DFT results

Within r2SCAN, Na2MgSb4O12 (space group R-3, rhombohedral) is found to have a computed smallest direct band-gap energy E_g,dir of 3.40 eV. Within r2SCAN, NaLiBa2H6 (space group Fm-3m, cubic) is found to have a computed smallest direct band-gap energy E_g,dir of 2.76 eV. Cs4CdO3 (space group C2/c, monoclinic) was studied in r2SCAN, where its computed smallest direct band-gap energy E_g,dir equals 2.10 eV. cubic Cs2TlAgCl6 was studied in HSE06, where its computed smallest direct band-gap energy E_g,dir equals 0.66 eV. As measured, it has a band gap of 2.0 eV. Within HSE06+D3, AlSb is found to have a computed smallest direct band-gap energy E_g,dir of 2.61 eV, a mass density of 4.38 g/cc and a decomposition energy (negative if stable) of -179 meV per atom. In experiments on AlSb (F-43m), the smallest direct gap is 2.22 eV (300 K) and the density is 4.26 g/cm³ (cubic, 298 K). Within HSE06, Rb2SrBr4 (space group C2, monoclinic) is found to have a computed smallest direct band-gap energy E_g,dir of 5.23 eV. M'-type YTaO4 was studied in HSE06, where its computed smallest direct band-gap energy E_g,dir equals 6.10 eV. When YTaO4 (C2/c) is measured, the band gap is 5.0 eV (transmittance). Within r²SCAN+rVV10, HgThTe4 (space group P4/nbm) is found to have a computed smallest direct band-gap energy E_g,dir of 0.81 eV. ZnSb2O6 (space group P-31m, trigonal) was studied in HSE06, where its computed smallest direct band-gap energy E_g,dir equals 3.60 eV. In experiments on ZnSb2O6 (P42/mnm), the band gap is 3.35 eV (powder, UV-vis diffuse reflectance). LiBiO3 (space group C2/m, monoclinic) was studied in r²SCAN+rVV10, where its computed smallest direct band-gap energy E_g,dir equals 1.67 eV. In the lab, LiBiO3 (Pccn) shows an optical gap of 1.7 eV (diffuse reflectance). K2SrBr4 (space group I-42d, tetragonal) was studied in HSE06, where its computed smallest direct band-gap energy E_g,dir equals 5.43 eV. BaAgScTe3 (space group Pnma) was studied in HSE06, where its computed smallest direct band-gap energy E_g,dir equals 1.06 eV. Li3TaO4 (space group P2/c, monoclinic) was studied in r2SCAN, where its computed smallest direct band-gap energy E_g,dir equals 5.22 eV. Experimentally, Li3TaO4 (alloy, Fm-3m) has a smallest direct gap of 4.95 eV (diffuse reflectance). Within HSE06, ThTeF2 (space group R3m) is found to have a computed smallest direct band-gap energy E_g,dir of 3.10 eV. Mg2NbN3 (space group Immm, orthorhombic) was studied in r2SCAN, where its computed smallest direct band-gap energy E_g,dir equals 1.05 eV. Cs2InAlO4 (space group I-4, tetragonal) was studied in r2SCAN, where its computed smallest direct band-gap energy E_g,dir equals 3.56 eV. FeN (space group P6_3mc, hexagonal) was studied in r2SCAN, where its computed smallest direct band-gap energy E_g,dir equals 0.98 eV. half-Heusler HfRhSb (space group F-43m, cubic) was studied in HSE06, where its computed smallest direct band-gap energy E_g,dir equals 2.22 eV. Within HSE06, Nb3Ru2CuSn3 (space group Cc, monoclinic) is found to have a computed smallest direct band-gap energy E_g,dir of 0.95 eV. Within r2SCAN, BaCdOSe (space group P6_3mc, hexagonal) is found to have a computed smallest direct band-gap energy E_g,dir of 2.11 eV. YOCl (space group P4/nmm, tetragonal) was studied in HSE06+D3, where its computed smallest direct band-gap energy E_g,dir equals 6.38 eV, its mass density equals 4.79 g/cc and its decomposition energy (negative if stable) equals -111 meV per atom. CsLiO (space group Cmce, orthorhombic) was studied in HSE06, where its computed smallest direct band-gap energy E_g,dir equals 3.73 eV. Cs2In3Br9 (space group P-3m1, trigonal) was studied in HSE06, where its computed smallest direct band-gap energy E_g,dir equals 2.05 eV. Rb2ZnSnTe4 (space group I-42m, tetragonal) was studied in HSE06, where its computed smallest direct band-gap energy E_g,dir equals 1.81 eV. Within HSE06, K2ZnI4 (space group P21/m) is found to have a computed smallest direct band-gap energy E_g,dir of 4.19 eV. Sr2AlNbO6 (space group Fm-3m, cubic) was studied in r²SCAN+rVV10, where its computed smallest direct band-gap energy E_g,dir equals 3.50 eV. BiCdSbO6 (space group P312, trigonal) was studied in HSE06, where its computed smallest direct band-gap energy E_g,dir equals 2.50 eV. Within HSE06, sulvanite-type Cu3VSe4 is found to have a computed smallest direct band-gap energy E_g,dir of 2.01 eV. Within HSE06, TlI (space group Cmcm, orthorhombic) is found to have a computed smallest direct band-gap energy E_g,dir of 2.62 eV. In the lab, TlI (Cmcm) shows a band gap of 2.8 eV. Within HSE06, TlCu3S2 (space group P-3m1) is found to have a computed smallest direct band-gap energy E_g,dir of 1.71 eV. Within HSE06, ScGa3N4 (space group Pmn2_1, orthorhombic) is found to have a computed smallest direct band-gap energy E_g,dir of 3.79 eV. CsLiY2O4 (space group P6_3/mmc, hexagonal) was studied in r2SCAN, where its computed smallest direct band-gap energy E_g,dir equals 3.88 eV.